DFT results

compound; symmetry; case; theory; remark; result; experiment
tetragonal Ni2Au; No. 139; moments aligned ferromagnetically; PBEsol; -; "lattice parameter a 2.971 Å; unit-cell edge length c 8.567 Å; crystal density 13.80 g/cm3; ⟨dNN⟩ 2.473 Å"; -
rhombohedral HfFe2BaO6; No. 146; -; PBEsol; -; "lattice parameter a 5.416 Å; unit-cell edge length c 14.26 Å; crystal density 7.199 g/cm3; ⟨dNN⟩ 2.021 Å"; -
hexagonal Pb2Nb; No. 180; -; PBE; -; "lattice parameter a 5.660 Å; unit-cell edge length c 7.688 Å; crystal density 11.85 g/cm3; ⟨dNN⟩ 3.027 Å"; -
orthorhombic Al2Cr2Cs2O7; No. 44; -; PBE+U; -; "lattice parameter a 5.728 Å; lattice parameter b 8.893 Å; unit-cell edge length c 9.927 Å"; -
Pt4SiGe3; Pm; -; PBEsol; -; "lattice parameter a 5.708 Å; lattice parameter b 3.670 Å; unit-cell edge length c 6.058 Å; crystal density 13.43 g/cm3; ⟨dNN⟩ 2.465 Å; β (conventional cell) 90.16 deg"; -
tetragonal zircon VBiO4; -; under biaxial strain of -2.4% in the (001) plane; PBE; -; "lattice parameter a 7.216 Å; unit-cell edge length c 6.586 Å; crystal density 6.273 g/cm3; ⟨dNN⟩ 1.828 Å; shortest Bi–neighbor distance in the first coordination shell 2.350 Å; distance from bismuth to the furthest atom in its first coordination sphere 2.553 Å"; "unstrained VBiO4 (I41/amd): a = 7.307, c = 6.466 Å; unstrained VBiO4 (dreyerite, I41/amd): density = 6.25 g/cm³ (X-ray)"
rock-salt InAs; -; -; r2SCAN; -; "lattice parameter a 5.682 Å; crystal density 6.869 g/cm3; ⟨dNN⟩ 2.841 Å"; InAs (cubic, F-43m): density = 5.667 g/cm³ (300 K)
monoclinic SnGe2Si2; No. 8; under biaxial strain of -1% in the (100) plane; PBEsol; -; "lattice parameter a 13.45 Å; lattice parameter b 4.022 Å; unit-cell edge length c 9.860 Å; crystal density 4.545 g/cm3; ⟨dNN⟩ 2.422 Å; shortest Ge–neighbor distance in the first coordination shell 2.406 Å"; -
tetragonal NiPtFeMo; No. 99; -; PBE; -; "lattice parameter a 2.686 Å; unit-cell edge length c 7.519 Å; crystal density 12.42 g/cm3; ⟨dNN⟩ 2.604 Å"; -
trigonal InCuAg2; No. 156; -; r2SCAN; -; "lattice parameter a 3.014 Å; unit-cell edge length c 8.902 Å; crystal density 9.343 g/cm3; ⟨dNN⟩ 2.745 Å; shortest In–neighbor distance in the first coordination shell 2.752 Å; distance from indium to the furthest atom in its first coordination sphere 3.014 Å"; -
orthorhombic SiO2; No. 20; -; r2SCAN; -; "lattice parameter a 4.933 Å; lattice parameter b 8.820 Å; unit-cell edge length c 8.209 Å; crystal density 2.235 g/cm3; ⟨dNN⟩ 1.607 Å"; a = 5.034, b = 8.755, c = 8.212 Å (diffraction, on the paper's own axes), density = 2.26 g/cm³ (α-tridymite, natural mineral)
orthorhombic Nb3TaCN3; No. 25; uniaxial strain ∥ [001]: -0.5%; PBEsol; -; "lattice parameter a 2.855 Å; lattice parameter b 2.965 Å; unit-cell edge length c 10.17 Å; crystal density 9.912 g/cm3; ⟨dNN⟩ 2.207 Å; shortest N–neighbor distance in the first coordination shell 2.195 Å"; -
monoclinic Mo4WAs4P; No. 8; under biaxial strain of +2.4% in the (001) plane; PBEsol; -; "lattice parameter a 14.73 Å; lattice parameter b 3.371 Å; unit-cell edge length c 6.494 Å; crystal density 9.320 g/cm3; ⟨dNN⟩ 2.497 Å; shortest P–neighbor distance in the first coordination shell 2.438 Å"; -
monoclinic SnCdSi2O6; No. 15; under biaxial strain of +1.2% in the (001) plane; r2SCAN; -; "lattice parameter a 10.79 Å; lattice parameter b 9.299 Å; unit-cell edge length c 5.416 Å; crystal density 4.862 g/cm3; ⟨dNN⟩ 1.752 Å; shortest Cd–neighbor distance in the first coordination shell 2.258 Å"; -
monoclinic IrRuLi4O6; No. 5; -; PBE; -; "lattice parameter a 5.115 Å; lattice parameter b 8.845 Å; unit-cell edge length c 5.180 Å; crystal density 6.260 g/cm3; ⟨dNN⟩ 2.049 Å; β (conventional cell) 109.2 deg"; -
PtZrSn2S4Se4; -; two-dimensional structure; r2SCAN; -; "lattice parameter a 7.394 Å; lattice parameter b 12.92 Å; ⟨dNN⟩ 2.528 Å; thickness t measured between outermost atomic centres 3.294 Å; shortest Se–neighbor distance in the first coordination shell 2.522 Å; distance from selenium to the furthest atom in its first coordination sphere 2.712 Å"; -
orthorhombic GaInSc4Al2N8; No. 65; -; PBEsol; -; "lattice parameter a 6.179 Å; lattice parameter b 8.846 Å; unit-cell edge length c 6.172 Å; crystal density 5.221 g/cm3; ⟨dNN⟩ 2.107 Å"; -
tetragonal Al2CuPtRu2; No. 99; -; PBE; not the ground state; "lattice parameter a 2.954 Å; unit-cell edge length c 9.483 Å; crystal density 10.33 g/cm3; ⟨dNN⟩ 2.576 Å"; -
monoclinic NbLiO3; No. 12; uniaxial strain ∥ [100]: +0.8%; PBEsol; -; "lattice parameter a 5.059 Å; lattice parameter b 9.589 Å; unit-cell edge length c 5.041 Å; crystal density 4.108 g/cm3; ⟨dNN⟩ 1.970 Å; shortest Li–neighbor distance in the first coordination shell 2.038 Å"; unstrained NbLiO3 (trigonal 3m, R3c): density = 4.64 g/cm³ (single crystal)
trigonal AlGaInP3; No. 156; -; PBEsol; -; "lattice parameter a 3.956 Å; unit-cell edge length c 9.702 Å; crystal density 3.845 g/cm3; ⟨dNN⟩ 2.384 Å"; -
triclinic AlIn3As4; No. 1; ordered, space group Cm, 42% unlike pairs; PBE; -; "lattice parameter a 4.288 Å; lattice parameter b 7.434 Å; unit-cell edge length c 7.441 Å; crystal density 4.982 g/cm3; ⟨dNN⟩ 2.578 Å"; -
trigonal Al4GaInN6; No. 156; -; PBE; -; "lattice parameter a 3.209 Å; unit-cell edge length c 15.70 Å; crystal density 4.467 g/cm3; ⟨dNN⟩ 1.926 Å"; -
orthorhombic Nb4Ta4SiCN4; No. 21; -; PBEsol; -; "lattice parameter a 6.307 Å; lattice parameter b 8.854 Å; unit-cell edge length c 6.409 Å; crystal density 11.06 g/cm3; ⟨dNN⟩ 2.138 Å"; -
ZnP2O6; Cc; -1% biaxial strain in the (001) plane; PBEsol; -; "lattice parameter a 7.603 Å; lattice parameter b 7.588 Å; unit-cell edge length c 16.54 Å; crystal density 3.112 g/cm3; ⟨dNN⟩ 1.562 Å; shortest O–neighbor distance in the first coordination shell 1.487 Å"; "ZnP2O6 (Cc): a = 7.635, b = 7.608, c = 16.335 Å (single crystal, 293 K, single-crystal X-ray diffraction, on the paper's own axes); unstrained ZnP2O6 (amorphous): density = 2.88 g/cm³ (melt-quenched glass)"